Simulation summary

CoScC (P4₂/mmc, tetragonal), spins antiparallel between neighbouring (110) planes / DFT (LDA) (remark: doubtful) / maximum atom-resolved spin moment 0.000 Bohr magnetons
Ag3TeO3F3 (R3) / SevenNet-0 (machine-learned potential) (remark: doubtful: it relaxed to a cell whose proportions differ from the given one's by over 8%) / formation energy per atom -1.0 eV per atom
MnCr₃Se₈ (R3̄m, rhombohedral), (0001) in-plane biaxial strain of -4.5% / rev-vdW-DF2 / total magnetic moment per atom 0.8 μB/atom
AlLiMg₂Se₄ (I4̄2m, tetragonal) / DFT (PBEsol) / elastic stiffness coefficient c13 38.34 GPa / elastic stiffness coefficient c33 54.20 GPa / elastic stiffness coefficient c44 24.05 GPa / Poisson's ratio from the Hill-averaged bulk and shear moduli 0.337 / polycrystalline longitudinal sound velocity 4.366 km s⁻¹ / polycrystalline transverse sound velocity 2.164 km s⁻¹
Ga₄AlNP₄ (R3m, rhombohedral) / hybrid DFT (HSE06) / mean atomic volume 18 Å³/atom
Zn₆HgSe₇ (R3m, rhombohedral) / PET-MAD-S 1.6 (machine-learned potential) (remark: without LO-TO splitting) / highest-frequency Γ mode without LO–TO splitting 239 cm-1
Zn₃Cu₂AuHf₃ (P6̄2m, hexagonal) / DFT (PBEsol) / DOS near EF (about ±0.2 eV) 0.668 states/eV per atom
Ru₃TaO₈ (C2/m, monoclinic), under an applied pressure of 5 GPa / DFT (LDA) / DOS near EF (about ±0.4 eV) 0.652 states/eV per atom
IrSc₂Mg (P4/mmm, tetragonal) / WC / mean atomic volume 20 Å³/atom
HgNi₆Mn (P6̄m2, hexagonal) / DFT (r2SCAN) / total magnetic moment per atom 0.9 μB/atom
CuLa₃ (Pnma, orthorhombic), (001) in-plane biaxial strain of +1.5% / DFT (r2SCAN) / DOS near EF (about ±0.4 eV) 1.212 states/eV per atom / energy difference ΔE with respect to the unstrained lattice 2.233 meV per atom / mean biaxial stress (tension positive) 0.782 GPa
BiSbSe₂Te (P3m1, trigonal) / r2SCAN+D3(BJ) / formation energy per atom -0.3 eV per atom
Fe₂Ba₂NaN₃ (C2/c, monoclinic) / hybrid DFT (HSE06) / calculated energy band gap 1.6 eV
skippenite (Bi2Se2Te) (R-3m), +4.5% biaxial strain in the (11-20) plane / r2SCAN+D3(BJ) / mean atomic volume 33 Å³/atom [lab value: unstrained Bi2Se2Te (R-3m): volume 29.43 Å³/atom (diffraction)]
GdRbSeS (P2/m, monoclinic) / DFT (LDA) / maximum atom-resolved spin moment 6.907 Bohr magnetons
IrCaSr₂Se₆ (P2₁/c, monoclinic) / DFT (r2SCAN) / formation energy per atom -1.2 eV per atom
Cr₂FeScO₆ (R3, rhombohedral) / DFT (r2SCAN) (remark: not the ground state) / formation energy per atom -2.5 eV per atom
Zr3Ni4Ge4 (Immm) / SevenNet-l3i5 (machine-learned potential) (remark: without LO-TO splitting) / highest-frequency Γ mode without LO–TO splitting 267 cm-1
In₄N₂PAs (Cm, monoclinic) / MACE-MPA-0 (machine-learned potential) / formation energy per atom 0.1 eV per atom
Mg8Ag6AlSn (I4/mmm) / PET-OMAD-S (machine-learned potential) (remark: doubtful: it relaxed to a cell whose proportions differ from the given one's by over 8%) / mean atomic volume 19 Å³/atom
Al₂NiVMn₂Ti₂ (P4̄m2, tetragonal) / TM / DOS near EF (about ±0.2 eV) 1.176 states/eV per atom / electron spin polarization in an energy window around EF -20.26 % / maximum atom-resolved spin moment 2.629 Bohr magnetons
hexagonal dysprosium sesquioxide / DFT (PBEsol) / mass density 9.363 g/cm3 / average nearest-neighbor distance ⟨dNN⟩ 2.262 Å / cell parameter a 3.647 Å / unit-cell parameter c 5.742 Å / ⟨d⟩ from the Dy site to its 7 NNs 2.356 Å [lab value: Dy2O3 (Ia-3): density 8300 kg/m³]
PdPt3Se8 (R-3), +2.4% biaxial strain in the (0001) plane / DFT (PBEsol) / mean atomic volume 20 Å³/atom
CoRhMnHf (F4̄3m, cubic) / DFT (LDA) / total magnetic moment per atom 1.2 μB/atom
Pt₂ZrVS₈ (P3m1, trigonal) / MVS / DOS near EF (about ±0.4 eV) 0.262 states/eV per atom / electron spin polarization in an energy window around EF 72.69 % / maximum atom-resolved spin moment 1.279 Bohr magnetons
Au₆CuPd (I4/mmm, tetragonal) / EAM (force field) / lowest optical-branch frequency at the BZ center (negative for an imaginary mode) 61.01 cm-1
Sn₄CrC₅ (P3m1, trigonal) / r2SCAN+rVV10 / 589 nm reflectivity 29.58 % / n at 589 nm 3.275 / k at 589 nm 0.572 / n at 193 nm 2.290 / k at 193 nm 2.175
PtLa₂Ba (R3̄m, rhombohedral) / TM / mean atomic volume 40 Å³/atom
Hf3TiTa4Si4 (Amm2), -1% uniaxial strain along [010] / DFT (r2SCAN) / maximum first-shell Hf–neighbour separation r_max 2.767 Å / average strain perpendicular to the loading direction 0.138 %
Bi₂InAu₂ (P6₃/mmc, hexagonal), under an applied pressure of 6 GPa / DFT (r2SCAN) / calculated energy band gap 0.0 eV
vanadium(IV) sulfide (Pa3̄, cubic) / rev-vdW-DF2 / G_Hill 64.01 GPa / E_Hill 158.8 GPa / maximum atom-resolved spin moment 2.376 Bohr magnetons / total energy relative to the octahedrally coordinated 1T polytype 264.6 meV per atom / Poisson's ratio from the Hill-averaged bulk and shear moduli 0.240 / polycrystalline longitudinal sound velocity 6.991 km s⁻¹
Fe₃CrLi₄O₈ (P2/m, monoclinic), (001) in-plane biaxial strain of -1.6% / DFT (r2SCAN) / maximum first-shell Li–neighbour separation r_max 2.133 Å / strain perpendicular to the (001) plane 0.824 %